Simulation summary

According to r2SCAN, Ti<sub>10</sub>B<sub>5</sub>CSi<sub>4</sub> (Pm, No. 6) has a volume per atom of 13 Å^3/atom.
According to BLYP, cubic antiperovskite SnBa<sub>3</sub>O (-3% biaxial strain parallel to (001)) has a volume per atom of 33 Å^3/atom. As measured, unstrained SnBa3O (Pm-3m) has a volume of 32.34 Å³/atom (diffraction).
According to SevenNet-l3i5+D3(BJ) (machine-learned potential), LiAgBaSe<sub>2</sub> (Cmme, No. 67) has a volume per atom of 24 Å^3/atom.
According to LDA, Ga<sub>2</sub>Cu<sub>2</sub>ZrHf (P-6m2, No. 187) has a volume per atom of 15 Å^3/atom.
At the MACE-MPA-0 (machine-learned potential) level, SbGaNAs (Pmm2, No. 25) (remark: doubtful: it relaxed to a cell whose proportions differ from the given one's by over 8%) shows a volume per atom of 21 Å^3/atom.
At the SevenNet-0+D3(BJ) (machine-learned potential) level, Bi<sub>3</sub>Se<sub>3</sub>O<sub>2</sub> (I4/mmm, No. 139) (at p = 2 GPa) shows a volume per atom of 22 Å^3/atom.
According to r²SCAN+D3(BJ), CuCsC<sub>2</sub> (P4<sub>2</sub>/mmc, No. 131) has a volume per atom of 28 Å^3/atom.
According to r²SCAN+SOC, LaRu12B6 (R-3m) has a volume per atom of 12 Å^3/atom.
At the rev-vdW-DF2 level, Ga<sub>3</sub>LiAs<sub>2</sub>Se<sub>2</sub> (P-4m2, No. 115) shows a volume per atom of 23 Å^3/atom.
According to rVV10, MnGeO<sub>4</sub> (C2/m, No. 12) has a volume per atom of 11 Å^3/atom.
At the PBEsol level, CoZrSi (Pnma, No. 62) (-1.2% biaxial strain parallel to (010)) shows a volume per atom of 14 Å^3/atom.
According to r2SCAN, AlZn<sub>2</sub>Y (Cmcm, No. 63) has a volume per atom of 18 Å^3/atom.